Simulation summary

Al$_{2}$SSe$_{2}$ (Cc) / r²SCAN (remark: doubtful: two programs disagree under PBEsol) / volume 24.4 Å³/atom
Ge$_{2}$SiC (R3m) / HSE / volume 16.5 Å³/atom
RbAuH$_{2}$ (R-3m) / r²SCAN / volume 24.8 Å³/atom
LiAgAl$_{2}$S$_{4}$ (I-4) / r²SCAN / volume 20.5 Å³/atom
Rb$_{3}$KSe$_{2}$ (P-4m2) / r²SCAN / volume 42.2 Å³/atom
Ca$_{2}$ZnWO$_{6}$ (I4/m) / GGA-PBEsol / volume 11.6 Å³/atom
tetragonal rutile stannic oxide, +2% biaxial strain in the (100) plane / PET-OMAD-S+D3(BJ) (machine-learned potential) / volume 12.2 Å³/atom; vs measured: unstrained SnO2 (P42/mnm): volume = 11.92 Å³/atom (diffraction)
BaSrH$_{3}$I (C2/m) / r²SCAN / volume 21.8 Å³/atom
Cs2KMoCl6 (Fm-3m) / MACE-MPA-0 (machine-learned potential) / volume 33.6 Å³/atom
YZrNb$_{2}$Ge$_{2}$ (P4mm) / GGA-PBEsol / volume 19.3 Å³/atom
GaAsS3Se (P1) / SevenNet-l3i5 (machine-learned potential) / volume 26.5 Å³/atom
AlBN$_{2}$ (Pmn2$_{1}$), +1% biaxial strain in the (100) plane / PET-OMAD-S (machine-learned potential) / volume 8.1 Å³/atom
Cs$_{2}$SiH$_{6}$ (Fm-3m) / OFR2 / volume 16.5 Å³/atom
SiSn (P6$_{3}$mc) / r²SCAN / volume 27.2 Å³/atom
Au$_{3}$Al (P4/mmm) / vdW-DF-cx / volume 16.6 Å³/atom
Hf$_{2}$Ti$_{2}$Al$_{3}$ (P6/mmm) / GGA-PBEsol / volume 17.5 Å³/atom
tantalum diselenide (TaSe$_{2}$) (R-3m), -0.75% uniaxial strain along [11-20] / HSE06+D3(BJ) / volume 20.6 Å³/atom; vs measured: unstrained TaSe2 (P63/mmc): volume = 21.67 Å³/atom (diffraction)
GeO (P213) / r²SCAN / volume 14.4 Å³/atom
YInS$_{3}$ (Cmc2$_{1}$) / r2SCAN+D3(BJ) / volume 25.8 Å³/atom
Ti$_{2}$LiAl$_{3}$ (Cmmm) / GGA-PBEsol / volume 15.6 Å³/atom
Ba2AuAs (Fm-3m) / r²SCAN / volume 31.8 Å³/atom
YNbSn (P4/nmm) / PET-MAD-S 1.6 (machine-learned potential) / volume 24.2 Å³/atom
V$_{2}$Mn (I4/mmm) / r²SCAN / volume 12.1 Å³/atom
Mg$_{2}$Cd$_{3}$SeS$_{4}$ (Cm) / GGA-PBEsol / volume 24.5 Å³/atom